Simulation summary

Compound & Symmetry & Functional & Remark & Result & measured \\
\hline
Y7Ge & #14 & r2SCAN & the magnetic order is undecided & max. atomic moment 0.41 μB; μ_0M_s 0.18 T; absolute spin polarisation at the Fermi level 0.00 %; energy by which FM order is favored over the best competing order 3 meV per magnetic atom & - \\
PdCo2Sb2 & #71 & r2SCAN & - & max. atomic moment 1.59 μB; μ_0M_s 0.36 T; absolute spin polarisation at the Fermi level 48 % & - \\
Sn2Cu2O5 & #1 & r²SCAN+rVV10 & - & max. atomic moment 0.56 μB; absolute spin polarisation at the Fermi level 57 % & - \\
PdCoSrP2 & #67 & r2SCAN & - & max. atomic moment 1.14 μB; μ_0M_s 0.18 T; absolute spin polarisation at the Fermi level 12 %; energy by which FM order is favored over the best competing order 5.5 meV per magnetic atom & - \\
Ir2NiO6 & #150 & r2SCAN & - & max. atomic moment 1.02 μB; μ_0M_s 0.22 T; absolute spin polarisation at the Fermi level 19 %; energy by which FM order is favored over the best competing order -20 meV per magnetic atom & - \\
Ni2ZrRuCl12 & P312 & r²SCAN+U+rVV10 & the magnetic order is undecided & max. atomic moment 1.67 μB; μ_0M_s 0.06 T; energy by which FM order is favored over the best competing order -11 meV per magnetic atom & - \\
VLi5P3 & #44 & r2SCAN & - & max. atomic moment 1.03 μB; μ_0M_s 0.08 T; energy by which FM order is favored over the best competing order 2 meV per magnetic atom & - \\
SnMn3 & #221 & r2SCAN & - & max. atomic moment 4.07 μB; μ_0M_s 0.73 T; absolute spin polarisation at the Fermi level 21 %; energy by which FM order is favored over the best competing order -108 meV per magnetic atom & SnMn3 (P63/mmc): ordered moment 2.54 μB (single crystal, for Mn, single-crystal neutron diffraction at 300 K) \\
Fe2MnS4 & #121 & r2SCAN & - & max. atomic moment 4.02 μB; μ_0M_s 0.00 T; energy by which FM order is favored over the best competing order -450.3 meV per magnetic atom & - \\
SnIr2O6 & P-31m & r²SCAN+rVV10 & the magnetic order is undecided & max. atomic moment 0.49 μB; μ_0M_s 0.23 T; absolute spin polarisation at the Fermi level 94 %; energy by which FM order is favored over the best competing order 2 meV per magnetic atom & - \\
Fe2OCl4 & #36 & r²SCAN+U+rVV10 & - & max. atomic moment 3.57 μB; μ_0M_s 0.00 T; energy by which FM order is favored over the best competing order -201 meV per magnetic atom & - \\
Ni3CrHf4As4 & #6 & r2SCAN & the magnetic order is undecided & max. atomic moment 2.47 μB; μ_0M_s 0.00 T; absolute spin polarisation at the Fermi level 0.00 %; energy by which FM order is favored over the best competing order -3 meV per magnetic atom & - \\
CoSr2Se4 & #7 & r2SCAN & - & max. atomic moment 2.17 μB; μ_0M_s 0.00 T; absolute spin polarisation at the Fermi level 0.00 %; energy by which FM order is favored over the best competing order -19 meV per magnetic atom & - \\
Ga6Mn2P & #25 & r2SCAN & - & max. atomic moment 3.49 μB; μ_0M_s 0.00 T; absolute spin polarisation at the Fermi level 2 %; energy by which FM order is favored over the best competing order -66 meV per magnetic atom & - \\
MgCrO6P & #12 & r²SCAN+U & - & max. atomic moment 2.38 μB; μ_0M_s 0.00 T; energy by which FM order is favored over the best competing order -8 meV per magnetic atom & - \\
VNb2O5 & #9 & r²SCAN+U & - & max. atomic moment 2.04 μB; μ_0M_s 0.00 T; energy by which FM order is favored over the best competing order -6 meV per magnetic atom & - \\
AcCoNi4 & Cmmm & r2SCAN & - & max. atomic moment 1.95 μB; μ_0M_s 0.43 T; absolute spin polarisation at the Fermi level 60 %; energy by which FM order is favored over the best competing order 68.1 meV per magnetic atom & - \\
MnSrGe & #123 & r2SCAN & - & max. atomic moment 3.89 μB; μ_0M_s 0.00 T; absolute spin polarisation at the Fermi level 0.00 %; energy by which FM order is favored over the best competing order -199.9 meV per magnetic atom & MnSrGe (P4/nmm): ordered moment 3.29 μB (for Mn, at a low temperature, by neutron diffraction) \\
RhVS4 & P1 & r²SCAN+rVV10 & - & max. atomic moment 1.76 μB; μ_0M_s 0.00 T; absolute spin polarisation at the Fermi level 0.00 %; energy by which FM order is favored over the best competing order -11 meV per magnetic atom & - \\
Ga2V5P & #140 & r2SCAN & the magnetic order is undecided & max. atomic moment 0.44 μB; μ_0M_s 0.00 T; absolute spin polarisation at the Fermi level 0.00 %; energy by which FM order is favored over the best competing order -1 meV per magnetic atom & - \\
AgCO2F2 & P21/c & r2SCAN & - & max. atomic moment 0.47 μB; μ_0M_s 0.00 T; energy by which FM order is favored over the best competing order -79 meV per magnetic atom & - \\
CoSc2VN4 & P-1 & r2SCAN & the magnetic order is undecided & max. atomic moment 1.96 μB; μ_0M_s 0.15 T; absolute spin polarisation at the Fermi level 7 %; energy by which FM order is favored over the best competing order -2 meV per magnetic atom & - \\
HfFeNS2 & #12 & r²SCAN+rVV10 & - & max. atomic moment 3.53 μB; μ_0M_s 0.00 T; energy by which FM order is favored over the best competing order -333 meV per magnetic atom & - \\
MoIn3O6 & #206 & r²SCAN+U & - & max. atomic moment 1.81 μB; μ_0M_s 0.00 T; energy by which FM order is favored over the best competing order -9 meV per magnetic atom & - \\
AgFeO4Se & #2 & r²SCAN+U+rVV10 & - & max. atomic moment 3.83 μB; μ_0M_s 0.00 T; energy by which FM order is favored over the best competing order -101 meV per magnetic atom & - \\
Ni7B & #12 & r2SCAN & the magnetic order is undecided & max. atomic moment 0.83 μB; μ_0M_s 0.45 T; absolute spin polarisation at the Fermi level 56 %; energy by which FM order is favored over the best competing order 0.0 meV per magnetic atom & - \\
V2Mg3O5 & #11 & r²SCAN+U & - & max. atomic moment 2.16 μB; μ_0M_s 0.00 T; energy by which FM order is favored over the best competing order -334 meV per magnetic atom & - \\
Cr2Ge & #164 & r2SCAN & - & max. atomic moment 3.23 μB; μ_0M_s 0.00 T; absolute spin polarisation at the Fermi level 0.00 %; energy by which FM order is favored over the best competing order -425.8 meV per magnetic atom & - \\
Sn6Fe3Ge & #12 & r2SCAN & - & max. atomic moment 2.40 μB; μ_0M_s 0.13 T; absolute spin polarisation at the Fermi level 1 % & - \\
RuScNi2O6 & #146 & r²SCAN+U & - & max. atomic moment 1.65 μB; μ_0M_s 0.11 T; energy by which FM order is favored over the best competing order -89 meV per magnetic atom & - \\
Cr2AuSbO4 & #12 & r²SCAN+U+rVV10 & - & max. atomic moment 2.44 μB; μ_0M_s 0.00 T; absolute spin polarisation at the Fermi level 0.00 %; energy by which FM order is favored over the best competing order -21 meV per magnetic atom & - \\
RhCo2 & #139 & r2SCAN & - & max. atomic moment 2.18 μB; μ_0M_s 1.61 T; absolute spin polarisation at the Fermi level 71 %; energy by which FM order is favored over the best competing order 132 meV per magnetic atom & - \\